formula & symmetry & system & experimental value & functional & remark & result \\
\hline
CaSrO2 & P4/mmm & - & - & MACE-MPA-0 (machine-learned potential) & - & volume per atom 15.9 A^3/atom \\
hexagonal NiSe & - & -2% biaxial strain in the (11-20) plane & - & DFT (LDA) & - & mean density of states in a window of roughly ±0.2 eV centred on EF 0.603 states/eV per atom; strain energy 6.842 meV per atom; mean biaxial stress (tension positive) -3.772 GPa \\
monoclinic NbMoGe₂Si₂ & Pm & +1.5% biaxial strain in the (001) plane & - & DFT-PBE & - & volume per atom 16.1 A^3/atom \\
CoCu & P-6m2 & - & - & DFT-PBE & doubtful: it includes the strain energy of another functional's geometry & ΔEf 0.18 eV/atom \\
Ge3N4 & P31c & +2% biaxial strain in the (0001) plane & - & DFT-r2SCAN & - & electron effective mass 0.24 mₑ \\
rhombohedral ordered Sn₀.₂₅Si₀.₂₅Ge₀.₅ & R3m & +3% biaxial strain in the (0001) plane & - & DFT-PBE & - & lattice parameter a 4.301 Å; c 20.30 Å; density 4.475 g/cc; mean distance to the closest neighbouring atom 2.523 Å; d_min(Si–first shell) 2.428 Å; d_max from Si to its first coordination shell 2.582 Å \\
rock-salt HfN & Fm-3m & - & bulk modulus 306 GPa (rock salt, from single-crystal elastic constants) & MS2 & - & bulk modulus 294 GPa \\
tetragonal ordered AlAs₀.₅Sb₀.₅ & P4̄m2 & -2% uniaxial strain along [100] & - & GW (G0W0@PBEsol) & - & calculated Eg^dir 1.161 eV \\
Sr2ZrSnO6 & P4/mmm & - & - & HSE06@PBE & - & calculated Eg^dir 4.790 eV \\
orthorhombic ordered InSb₀.₂₅As₀.₇₅ & Cmmm & - & - & SevenNet-l3i5 (machine-learned potential) & - & bulk modulus 55 GPa \\
Bi2Te3 & - & sheet & - & r²SCAN+D3(BJ) & - & IP 5.61 eV \\
rhombohedral AgCrS₂ & R3m & -2% uniaxial strain along [0001] & unstrained AgCrS2 (R3m): volume 17.93 Å³/atom (4 K, diffraction) & DFT-r2SCAN & - & volume per atom 18.2 A^3/atom \\
ZrSnS4 & - & sheet, +1% uniaxial strain in its plane, at right angles to a shortest lattice vector & - & MACE-MPA-0 (machine-learned potential) & - & lowest ω_opt(Γ) (< 0 if imaginary) 49.31 1/cm \\
monoclinic ordered AgSbS₁.₅Te₁.₅ & Cm & - & - & MACE-MPA-0 (machine-learned potential) & - & lowest ω_opt(Γ) (< 0 if imaginary) -26.38 1/cm \\
monoclinic GeCO₄ & Cc & - & - & DFT-PBE & - & electron effective mass 0.84 mₑ \\
monoclinic Ag₂CuSn & P2₁/m & -0.5% uniaxial strain along [001] & - & DFT-PBEsol & - & mean density of states in a window of roughly ±0.2 eV centred on EF 0.249 states/eV per atom; strain energy 0.061 meV per atom; uniaxial tensile stress (negative in compression) -0.143 GPa \\
orthorhombic Te₂SO₉ & Cmmm & - & - & SevenNet-0 (machine-learned potential) & without LO-TO splitting & top zone-centre optical mode 850 1/cm \\
LaPbAlNbO6 & F-43m & at 10 GPa & - & MACE-MPA-0 (machine-learned potential) & - & volume per atom 11.9 A^3/atom \\
orthorhombic ordered Sn₀.₆₂₅Ge₀.₃₇₅O & Imm2 & +0.75% biaxial strain in the (001) plane & - & DFT-r2SCAN & - & direction-averaged hole mass mh (harmonic mean) 1.600 mₑ \\
orthorhombic ordered Sr₀.₅Ca₀.₅TaO₃ & Imm2 & - & - & DFT-PBEsol & - & ΔEf -2.91 eV/atom \\
monoclinic ordered Ge₀.₅Si₀.₅O₂ & Pc & -1.5% biaxial strain in the (001) plane & - & DFT (LDA) & - & direction-averaged hole mass mh (harmonic mean) 3.617 mₑ; strain energy 1.547 meV per atom; mean biaxial stress (tension positive) -0.789 GPa \\
orthorhombic ZrSi₂O₆ & C222 & on the lattice of GeSi2O6 & - & PBE0 & - & calculated band-gap energy 6.83 eV \\
rhombohedral Ti₃Si₃N₈ & R3̄m & - & - & PET-OMat-S+D3(BJ) (machine-learned potential) & - & lowest ω_opt(Γ) (< 0 if imaginary) 115.9 1/cm \\
triclinic LuAgNb₄O₁₂ & P1̄ & - & - & DFT-PBEsol & doubtful & direction-averaged hole mass mh (harmonic mean) 5.811 mₑ \\
tetragonal ordered Mg₀.₅Hg₀.₅S & P4̄m2 & -2.4% biaxial strain in the (001) plane & - & DFT-PBEsol & - & volume per atom 23.6 A^3/atom \\
tetragonal ordered Si₁.₅Sn₀.₅C & I4̄m2 & at 10 GPa & - & DFT-PBE & - & volume per atom 14.3 A^3/atom \\
tetragonal TaSbS₅ & I4mm & - & - & DFT-PBE & - & mean density of states in a window of roughly ±0.2 eV centred on EF 0.432 states/eV per atom \\
zircon-type ScPO4 & I41/amd & +1% biaxial strain in the (001) plane & - & DFT (LDA) & doubtful & electron effective mass 4.05 mₑ \\
trigonal HfSnS₂Se₂ & P3m1 & at 1 GPa & - & MACE-MPA-0+D3(BJ) (machine-learned potential) & - & volume per atom 22.7 A^3/atom \\
HfSiS & P4/nmm & - & - & PET-MAD-S 1.6 (machine-learned potential) & without LO-TO splitting & top zone-centre optical mode 357 1/cm \\
orthorhombic ordered PbS₀.₅Se₀.₅ & Amm2 & - & - & DFT (LDA) & without LO-TO splitting & top zone-centre optical mode 214 1/cm \\
HfMoN2 & P-6m2 & at 12 GPa & - & DFT-PBEsol & without LO-TO splitting & top zone-centre optical mode 596 1/cm \\